| Crystal | Space group | Case | Functional | Remark | Result | experimental value |
|---|---|---|---|---|---|---|
| quartz (SiO$_2$) | P3$_2$21, #154 | [0001] axis strained uniaxially by +1.5% | PBEsol | - | lattice parameter a 4.951 Å; c-axis length 5.535 Å; density ρ 2.548 g/cm3; ⟨d$_{NN}$⟩ 1.621 Å; minimum first-shell coordination distance d$_{min}$ of Si 1.621 Å; longest Si bond length in the first coordination shell 1.625 Å | unstrained SiO2 (low quartz (α-quartz), P3121): a = 4.913 Å; unstrained SiO2 (β-quartz (low-temperature, trigonal), P3121): density 2.65 g/cm³ (298 K) |
| In$_2$O$_3$ | P3$_1$21, #152 | ε$_{biax}$ = -1% in the (11$\bar{2}$0) plane | r2SCAN+rVV10 | doubtful | harmonic mean of the directional hole effective masses 1.966 mₑ | - |
| wurtzite InAs | P63mc | - | PET-OMat-S (machine-learned potential) | - | elastic tensor component C$_{44}$ 21.41 GPa; Poisson's ratio (Hill) 0.277; empirical Vickers hardness estimate 3.762 GPa; polycrystalline longitudinal sound velocity 3.899 km/s; polycrystalline shear wave velocity 2.167 km/s; Debye temperature from elastic wave velocities 232.0 K | InAs (F-43m): Poisson's ratio 0.282 (isotropic average of measured elastic constants), microindentation hardness 3.237 GPa, longitudinal speed of sound 4.28 km/s, transverse speed of sound 2.35 km/s; InAs (zincblende, F-43m): Debye temperature 250.9 K (0 K, calorimetric) |
| PbFe$_2$SnO$_6$ | Fm$\bar{3}$m, #225 | - | PBE | - | average DOS within approximately ±0.2 eV of the Fermi level 0.380 states/eV per atom; spin polarization ratio near the Fermi energy 5.37 %; max. atomic spin moment m$_s$ 2.897 Bohr magnetons | - |
| Ag$_5$PdSn$_2$ | Pm, #6 | - | PBEsol | - | volume 17.6 Å³ per atom | - |
| MgCd2STe2 | Imm2 | +3% biaxial strain in the (100) plane, other dimensions held | LDA | - | computed band gap 0.74 eV | - |
| Al$_2$NP | P3m1, #156 | ε$_{biax}$ = +1.2% in the (10$\bar{1}$0) plane | PBEsol | - | c-axis length 5.846 Å; density ρ 2.709 g/cm3; ⟨d$_{NN}$⟩ 2.030 Å; minimum first-shell coordination distance d$_{min}$ of N 1.911 Å; longest N bond length in the first coordination shell 2.068 Å; ε$_⊥$ (normal to the (10$\bar{1}$0) plane) -0.922 % | - |
| ZrTiN2 | R-3m | -1.2% biaxial strain in the (0001) plane | r2SCAN | - | computed band gap 0.00 eV | - |
| Ir$_2$PtNiSi$_4$ | Pm, #6 | [001] axis strained uniaxially by +1.5% | SevenNet-0 (machine-learned potential) | - | volume 14.3 Å³ per atom | - |
| GaAlPAs | Pmm2, #25 | [010] axis strained uniaxially by -2.4% | PET-OMAD-S (machine-learned potential) | - | volume 21.3 Å³ per atom | - |
| RbSbF$_6$ | R$\bar{3}$, #148 | - | SevenNet-l3i5 (machine-learned potential) | - | volume 17.8 Å³ per atom | - |
| 2H-WSe$_2$ | - | ε$_{biax}$ = +3.6% in the (0001) plane | GFN1-xTB (tight binding) | - | volume 20.0 Å³ per atom | unstrained WSe2 (P63/mmc): volume 20.26 Å³/atom (diffraction) |
| PbCaTa$_2$O$_6$ | P4/mmm, #123 | at a pressure of 8 GPa | r2SCAN | - | average DOS within approximately ±0.2 eV of the Fermi level 0.366 states/eV per atom | - |
| SnC$_7$ | Cm, #8 | - | LDA | - | volume 10.0 Å³ per atom | - |
| Hf$_2$SiN$_4$ | I$\bar{4}$2d, #122 | - | HSE06@PBE | - | computed band gap 2.73 eV | - |
| HfZr$_2$SnTe$_8$ | Cm, #8 | - | PBE+D3(BJ) | - | formation enthalpy -0.66 eV per atom | - |
| Cd$_3$ZnTe$_2$Se$_2$ | Pm, #6 | ε$_{biax}$ = -1.5% in the (001) plane | HSE06 | - | computed minimum direct band gap 1.363 eV | - |
| K$_2$PdCl$_4$ | P4/mmm, #123 | ε$_{biax}$ = -0.75% in the (001) plane | PET-OMAD-S+D3(BJ) (machine-learned potential) | - | volume 26.1 Å³ per atom | unstrained K2PdCl4 (P4/mmm): volume 28.77 Å³/atom (diffraction) |
| P | Cmce | at 0.5 GPa | PBE+D3(BJ) | - | lattice parameter a 3.332 Å; b-axis length 10.13 Å; c-axis length 4.107 Å; density ρ 2.969 g/cm3; ⟨d$_{NN}$⟩ 2.231 Å; minimum first-shell coordination distance d$_{min}$ of P 2.231 Å | P (A17, Cmce): a = 3.31 Å (293 K, on the paper's own axes); P (black, Cmce) at ambient pressure: density 2.62 g/cm³ (298 K) |
| TaWS$_2$Se$_2$ | P3m1, #156 | ε$_{biax}$ = +1% in the (0001) plane | r2SCAN | - | average DOS within approximately ±0.4 eV of the Fermi level 0.321 states/eV per atom | - |
| cubic SrTiO3 | Pm-3m | started as Pm-3m | PBE | - | E − E(P4mm) 1.35 meV per atom | - |
| RuSe2 | Pnnm | on the lattice of FeSe2 | HSEsol | - | computed band gap 1.27 eV | unstrained RuSe2 (pyrite, Pa-3): optical gap 1.0 eV (polycrystal) |
| NbO2 | I41/amd | -1.5% biaxial strain in the (110) plane | r2SCAN | - | volume 11.6 Å³ per atom | unstrained NbO2 (I41/a): volume 11.71 Å³/atom (diffraction) |
| fluorite-type CoSi2 | Fm-3m | - | rSCAN | - | average DOS within approximately ±0.2 eV of the Fermi level 0.321 states/eV per atom; mean magnitude of the group velocity on the Fermi surface 8.005 10⁵ m/s | - |